First-principles data

WC run on ordered CdS0.25Se0.5Te0.25 in No. 115 finished: volume per atom = 29.1 Å³/atom
r2SCAN run on S3 Sc2 in No. 15 finished: G_H = 43.65 GPa, Young's modulus E in the Hill approximation = 107.1 GPa, polycrystalline Poisson's ratio ν (Hill average) = 0.227, polycrystalline longitudinal sound velocity = 6.532 km/s, polycrystalline transverse sound velocity = 3.880 km/s
mBEEF run on Ra3Sr3Se2O4 in P-1 (remark: doubtful: it includes the strain energy of another functional's geometry) finished: formation energy per atom = -2.47 eV per atom
HISS run on alpha-SnS in Pnma, +3% biaxial strain in the (001) plane finished: volume per atom = 25.8 Å³/atom [experiment: unstrained SnS (Pnma): volume = 24.54 Å³/atom (diffraction)]
HSE06 run on Ca1 Fe1 O2 in No. 12 finished: magnetization M = 1.00 μB per atom
r2SCAN run on Ba1 Ce2 Se3 in No. 164 finished: calculated band gap = 0.00 eV
PBEsol run on Nb2 Pt1 in No. 140 finished: formation energy per atom = -0.40 eV per atom
r2SCAN run on As1 Cs1 Sr1 in No. 129 finished: calculated density = 3.925 g/cc, mean nearest-neighbour distance = 3.304 Å, a-axis length = 5.480 Å, c lattice constant = 8.325 Å, average distance from the Sr site to its 4 nearest neighbors = 3.137 Å
BLYP run on Au1 Ba1 Si1 in No. 194 finished: formation energy per atom = -0.68 eV per atom
PBEsol run on ordered Mg0.4Cd0.2Hg0.2Zn0.2Se in No. 8 finished: polycrystalline transverse sound velocity = 1.788 km/s, Debye temperature from elastic constants = 201.6 K
SCAN run on Mg3 Y1 in No. 221 finished: volume per atom = 25.3 Å³/atom
MACE-MPA-0 (machine-learned potential) run on Al1 Bi3 Ga2 H3 Rb3 in No. 146 finished: polycrystalline transverse sound velocity = 1.362 km/s, Debye temperature from elastic constants = 148.4 K
r2SCAN+D3(BJ)-ATM run on Hf1 Mg3 N6 Ti1 Zr1 in No. 5 (remark: doubtful) finished: electron effective mass m* = 0.42 m0
LDA run on ordered InTe0.5S0.5 in No. 31 finished: volume per atom = 26.8 Å³/atom
r2SCAN+D3(BJ) run on O5 Y2 Zr1 in No. 63 finished: directionally averaged hole effective mass (harmonic mean) = 1.344 m0
PBEsol run on Au1 C2 P1 V4 in No. 187 finished: lowest Γ-point phonon frequency excluding acoustic modes (imaginary reported as negative) = 78.25 cm⁻¹, phonon-limited in-plane resistivity ρ_ab at room temperature = 36.77 uOhm cm, phonon-limited resistivity along the c axis at room temperature = 34.18 uOhm cm, electron-phonon coupling constant λ = 0.398, electron mean free path λ (300 K) = 3.934 nm
r2SCAN run on HfCoNiSi3 in R3m, at 4 GPa finished: mean density of states in a window of roughly ±0.2 eV centred on E_F = 0.312 states/eV per atom
PBEsol run on Ba2ZnCd in Fm-3m finished: calculated band gap = 0.00 eV
mTASK run on pyrargyrite Ag3SbS3 finished: calculated minimum direct band gap = 2.581 eV
r2SCAN run on ScInSb2Te6 in Imm2 finished: volume per atom = 31.9 Å³/atom
PBEsol+D3(BJ) run on Al2 S1 Se1 Te1 in No. 9 finished: volume per atom = 26.3 Å³/atom
MACE-MPA-0 (machine-learned potential) run on ordered Hf0.75Ti0.25C in No. 65 finished: formation energy per atom = -0.96 eV per atom
HISS run on Sr3ZnMg3Si2 in P-62m, on the lattice of Sr3ZnAl3Si2 finished: calculated band gap = 0.00 eV
r2SCAN run on ordered InGaS2.5Se0.5 in No. 5, ε_[100] = -3%, uniaxial (remark: without LO-TO splitting) finished: highest Γ-point phonon frequency = 361 cm⁻¹
LDA run on Pb1 Te3 in No. 123 (remark: without LO-TO splitting) finished: highest Γ-point phonon frequency = 140 cm⁻¹
LDA run on Bi2 Ge1 Se4 in No. 166, under 1.5 GPa pressure finished: volume per atom = 24.8 Å³/atom
MACE-MPA-0 (machine-learned potential) run on Sn2Ta3SbO12 in P1 finished: volume per atom = 13.5 Å³/atom
PBEsol run on B1 Co1 Mn1 in No. 46 finished: polycrystalline Poisson's ratio ν (Hill average) = 0.275, polycrystalline longitudinal sound velocity = 7.638 km/s, polycrystalline transverse sound velocity = 4.257 km/s, Debye temperature from elastic constants = 689.6 K
MACE-MPA-0 (machine-learned potential) run on Al1 Bi1 S3 in No. 11 finished: bulk modulus = 44 GPa
r2SCAN+D3(BJ) run on S5 Se5 Sn2 Ti3 in No. 156, under 2 GPa pressure finished: relative volume change = -5.058 %
HSE12 run on Rh5 Ta3 in No. 38, in the Mo3Rh5 lattice finished: calculated band gap = 0.00 eV
rev-vdW-DF2 run on Cu1 Te1 Y2 in No. 160 finished: volume per atom = 26.6 Å³/atom